orthorhombic LiScGe2O6 (Pbca)
functional: r²SCAN
V/N: 11.8 Å³ per atom

rhombohedral Li5Sn2 (R-3m)
functional: r2SCAN+rVV10
V/N: 17.9 Å³ per atom
measured: volume 18.37 Å³/atom (diffraction)

monoclinic Ag2Ga2SeS3 (C2)
functional: r2SCAN+rVV10
V/N: 22.0 Å³ per atom

tetragonal Ni37O40 (I4/mmm)
functional: r2SCAN+U
V/N: 9.4 Å³ per atom

tetragonal Zr3Al (I4/mmm)
functional: r²SCAN
V/N: 21.2 Å³ per atom
measured: Zr3Al (Pm-3m): volume 21.18 Å³/atom (diffraction)

monoclinic Ba4Ga2O7 (P2_1/c)
functional: HSE06
V/N: 17.8 Å³ per atom
measured: volume 17.47 Å³/atom (diffraction)

monoclinic gallium(III) sulfide
functional: HSE06
V/N: 22.3 Å³ per atom
measured: volume 21.34 Å³/atom (294 K, diffraction)

tetragonal YNiC (P4_2/mmc)
functional: r²SCAN
V/N: 15.1 Å³ per atom

LuAM (LuAM)
functional: r2SCAN+rVV10
V/N: 12.8 Å³ per atom

rhombohedral AgGaGeO4 (R3c)
functional: r²SCAN
V/N: 19.8 Å³ per atom

triclinic KC3O5N4H (P-1)
functional: r2SCAN+rVV10
V/N: 11.8 Å³ per atom
measured: volume 12.18 Å³/atom (173 K, diffraction)

tetragonal NaMgAs (P4/nmm)
functional: r²SCAN
V/N: 22.9 Å³ per atom
measured: volume 23.18 Å³/atom (diffraction)

orthorhombic TlNbB2O6 (Pna2_1)
functional: r²SCAN
V/N: 13.7 Å³ per atom
measured: volume 13.69 Å³/atom (diffraction)

Hf3NbC2N2 (R-3m)
functional: r²SCAN
V/N: 11.7 Å³ per atom

Zr2Ta2C3 (C2/m)
functional: r²SCAN
V/N: 13.5 Å³ per atom

monoclinic Ti8O13 (C2/m)
functional: r²SCAN
V/N: 10.8 Å³ per atom

half-Heusler ZrPdSn
functional: r2SCAN+rVV10
V/N: 21.2 Å³ per atom
measured: volume 21.05 Å³/atom (diffraction)

tetragonal Y4ZnS3 (I4/mmm)
functional: r²SCAN
V/N: 22.1 Å³ per atom

rhombohedral Nd3PS3 (R3c)
functional: r²SCAN
V/N: 23.0 Å³ per atom

tetragonal CuMg2InS4 (I-42m)
functional: HSE06
V/N: 22.1 Å³ per atom

tetragonal Li2Cu3 (I4/mmm)
functional: r2SCAN+rVV10
V/N: 12.2 Å³ per atom

rhombohedral Y2PS (R-3m)
functional: r²SCAN
V/N: 22.1 Å³ per atom

cubic ZrCu4Ag (F-43m)
functional: PBEsol
V/N: 13.6 Å³ per atom

CdZnSi2P4 (I-4)
functional: r²SCAN
V/N: 20.0 Å³ per atom

Er3Tl4 (R-3)
functional: r²SCAN
V/N: 26.0 Å³ per atom

cubic Li2CuGa (F-43m)
functional: r²SCAN
V/N: 13.2 Å³ per atom

orthorhombic YPd7Cu5 (Imm2)
functional: r²SCAN
V/N: 14.6 Å³ per atom

tetragonal Sr4OF6 (P4_2/nmc)
functional: r²SCAN
V/N: 17.6 Å³ per atom

orthorhombic Mg2Pt4Al3 (Cmce), spin polarization neglected
functional: r²SCAN
V/N: 16.3 Å³ per atom

Co2GeSi (P21)
functional: r²SCAN
V/N: 11.2 Å³ per atom

tetragonal K2Ga3 (I4/mmm)
functional: r²SCAN
V/N: 27.3 Å³ per atom

rhombohedral Ni3Si4 (R-3m)
functional: r²SCAN
V/N: 12.8 Å³ per atom